Calculated properties

formula	space group	system	expt.	method	mean atomic volume [Å3/atom]
Ba3TaTi2O9	P4/mmm	under uniaxial strain of -1.5% in the [100] direction	-	PBE	13.5
Zn4S3O	P3m1	biaxial ε_∥ = +1%, (0001) plane	-	PBEsol	17.5
Pb2HfTiO6	Pmm2	-	-	PBE	13.9
Co2Pt3Si10	I4/mmm	at 1.5 GPa	-	PET-MAD-S 1.6 (machine-learned potential)	14.4
kotulskite (PdTe)	P63/mmc	-	volume = 21.17 Å³/atom (diffraction)	r²SCAN	21.7
Mo2RuCuAl8	Pmm2	biaxial ε_∥ = -1%, (001) plane	-	r²SCAN	17.4
alpha-NiS	-	-	volume = 13.71 Å³/atom (300 K, diffraction)	SevenNet-l3i5 (machine-learned potential)	13.3
MnCo4B2Si	I4/mcm	-	-	PBE	9.7